DFT-r2SCAN run on Nb3Sc4Se (Cmmm, no. 65) finished: cell volume per atom = 21.1 Å³ per atom
DFT-PBEsol run on MgZnO2 (P-6m2), +3% biaxial strain in the (10-10) plane finished: calculated direct gap Eg,dir = 1.732 eV; vs observed: MgZnO2 (alloy, P63mc): band gap 4.5 eV (film)
PET-OMat-S (machine-learned potential) run on Pb2Sn2CGe3 (Pmm2, no. 25) finished: lowest optical phonon frequency at Γ (imaginary shown as negative) = 30.89 cm-1
optB88-vdW run on ordered Zr3Mo0.5W1.5 (Amm2, no. 38) finished: electronic DOS in a window of about ±0.2 eV centered on the Fermi energy = 1.477 states/eV per atom
PET-OMat-S (machine-learned potential) run on NiPtMoTi (Pmmm, no. 47) finished: VRH shear modulus G = 84.99 GPa, E_VRH = 222.8 GPa, Hill-averaged Poisson ratio = 0.311, longitudinal wave velocity of the polycrystalline aggregate = 5.178 km s⁻¹, polycrystalline transverse sound velocity = 2.712 km s⁻¹, Debye temperature from elastic constants = 372.2 K
PET-OMAD-S (machine-learned potential) run on ZrLi2Se3 (C2/m, no. 12) finished: VRH shear modulus G = 25.58 GPa, E_VRH = 63.26 GPa, highest phonon frequency at q = 0 for the cell used in the calculation = 295.8 cm-1, Hill-averaged Poisson ratio = 0.237, longitudinal wave velocity of the polycrystalline aggregate = 3.953 km s⁻¹, polycrystalline transverse sound velocity = 2.321 km s⁻¹
SOGGA11 run on Sn2GeSe3 (P3m1), +1.6% biaxial strain in the (11-20) plane (remark: doubtful: differences from other cells or methods may come from unequal k-meshes, smearings or other settings; without LO-TO splitting) finished: highest Γ-point phonon frequency = 180 cm-1
MACE-MPA-0 (machine-learned potential) run on Pt4LaCa (F-43m, no. 216) (remark: without LO-TO splitting) finished: highest Γ-point phonon frequency = 195 cm-1
MACE-MPA-0 (machine-learned potential) run on V6AlZn (Pm-3) (remark: doubtful: the cell is unstable against strain in DFT) finished: elastic constant C11 = 76.92 GPa, elastic constant C12 = 142.3 GPa, elastic constant C44 = 23.48 GPa
optPBE-vdW run on Ta2CN (P3m1, no. 156), -1% biaxial strain in the (0001) plane finished: electronic DOS in a window of about ±0.2 eV centered on the Fermi energy = 0.607 states/eV per atom, average Fermi velocity = 3.420 10⁵ m/s, energy difference ΔE with respect to the unstrained lattice = 2.351 meV atom⁻¹, mean biaxial stress (tension positive) = -2.654 GPa
DFT-r2SCAN run on GaIn3As2NSb (Cm, no. 8) finished: ρ_calc = 5.837 g cm⁻³, ⟨dNN⟩ = 2.394 Å, unit-cell parameter a = 13.88 Å, lattice parameter b = 4.032 Å, cell length c = 7.226 Å, conventional unit-cell parameter β = 100.0 °
DFT-r2SCAN run on PdNiGe (P4/nmm), -0.5% uniaxial strain along [001] finished: ⟨ε⊥⟩ = 0.180 %